Simulation summary

| Compound | Symmetry | System | Functional | Theoretical band gap [eV] | experiment |
|---|---|---|---|---|---|
| SnIn₂Br₆ | P-1, triclinic | - | HSE06 hybrid DFT | 2.70 | - |
| HgCu₂GeTeS₃ | Cm, monoclinic | - | HSE06+D3 | 1.02 | - |
| Ag₁₆Mg₈Ge₇O₃₂C | I-4, tetragonal | - | HSE06 hybrid DFT | 1.97 | - |
| AlGaSbAs | R3m, rhombohedral | - | HSE06+D3 | 0.35 | - |
| RuTi₁₂Zr₃Ba₁₆O₄₈ | P1, triclinic | - | HSEsol | 1.87 | - |
| ZrTiSi2 | Pmn21 | - | GGA-PBEsol | 0.00 | - |
| Al₄Fe₃Mn₂ | I4/mmm, tetragonal | treated as non-magnetic | r2SCAN meta-GGA | 0.00 | - |
| BaAlF5 | P212121 | - | HSE06 hybrid DFT | 10.01 | - |
| MoTi₁₂Zr₃Ba₁₆O₄₈ | Cm, monoclinic | - | HSE06 hybrid DFT | 1.58 | - |
| Mo₇ZrS₁₆ | Cm, monoclinic | - | HSE06 hybrid DFT | 0.16 | - |
| ZnCd₄Ag₇Si₄S₁₆ | P1, triclinic | - | r²SCANh | 0.00 | - |
| Rh₃ScFe₄Zn₄O₁₆ | C2/m, monoclinic | - | HSE06 hybrid DFT | 2.49 | - |
| Ga₂Sr₃N₄ | Pnna, orthorhombic | - | an optimally tuned hybrid with spin-orbit coupling | 2.94 | - |
| potassium thioarsenate | I-43m, cubic | treated as non-magnetic | HSEsol | 3.23 | - |
| CaCdO2 | Pnma | - | HSE06 hybrid DFT | 2.03 | Cd0.5Ca0.5O (alloy, Fm-3m): optical gap = 2.83 eV |
| SrMnHf7O16 | P1 | - | PBE0 | 5.84 | - |